Within r2SCAN, Cu₃Ni₄Co₃ (P3m1, #156) (+1% biaxial strain parallel to (0001)) is found to have a volume of 11.0 Å³/atom.
Sn3SiO8 (Immm) (Immm order) was studied in PBEsol, where its lattice constant a equals 6.157 Å, its lattice constant b equals 6.552 Å, its lattice constant c equals 6.563 Å, its density equals 6.425 g/cm³ and its mean distance to the nearest neighbour equals 1.906 Å.
Within PET-OMat-S (machine-learned potential), fcc Au (uniaxially strained by +0.8% along [001]) is found to have a volume of 17.9 Å³/atom. In experiments on unstrained Au (Fm-3m), the volume is 16.88 Å³/atom (293 K, diffraction).
ordered W₀.₂₅Mo₀.₇₅N (P2/m, #10) was studied in LDA, where its calculated band gap equals 0.00 eV.
trigonal Te was studied in LDA, where its shear modulus (Hill average) equals 23.94 GPa, its Young's modulus (Hill average) equals 60.88 GPa, its elastic constant C11 equals 67.32 GPa, its elastic constant C12 equals 19.44 GPa, its elastic constant C13 equals 39.72 GPa and its elastic constant C33 equals 78.71 GPa. Measurements on it find a shear modulus of 16 GPa (trigonal), a Young's modulus of 41.2 GPa (291 K), a C11 of 32.7 GPa (trigonal, single crystal), a C12 of 8.6 GPa (trigonal, single crystal, constant electric field), a C13 of 24.9 GPa (trigonal, single crystal, constant electric field) and a C33 of 70.8 GPa (trigonal, single crystal, 298 K).
Zn3S2Se (Imm2) (-2% biaxial strain in the (010) plane) was studied in PBE0@PBE, where its calculated band gap equals 3.65 eV.
A sheet of CdBr2 was studied in r2SCAN, where its mean electron effective mass equals 0.39 m_e.
Within PET-MAD-S 1.6+D3(BJ) (machine-learned potential), TiO₂ (P3₁21, #152) (uniaxially strained by +1% along [0001]) is found to have a volume of 19.6 Å³/atom. When unstrained TiO2 (P42/mnm) is measured, the volume is 10.41 Å³/atom (diffraction).
Al₂B₂N₃Sb (P3m1, #156) was studied in PET-OMat-S (machine-learned potential), where its lowest optical phonon at the zone centre (negative if imaginary) equals 38.16 cm⁻¹.
Cu₂NF (P-4m2, #115) (+3.6% strain along [110], no Poisson relaxation) was studied in PBE, where its calculated band gap equals 0.00 eV.
Within MACE-MPA-0 (machine-learned potential), CsCdI2Br (Fmmm) is found to have a volume of 41.4 Å³/atom.
FeVP₂S₆ (C2, #5) (at a pressure of 3 GPa) was studied in r2SCAN, where its net magnetic moment equals 0.10 μB/atom.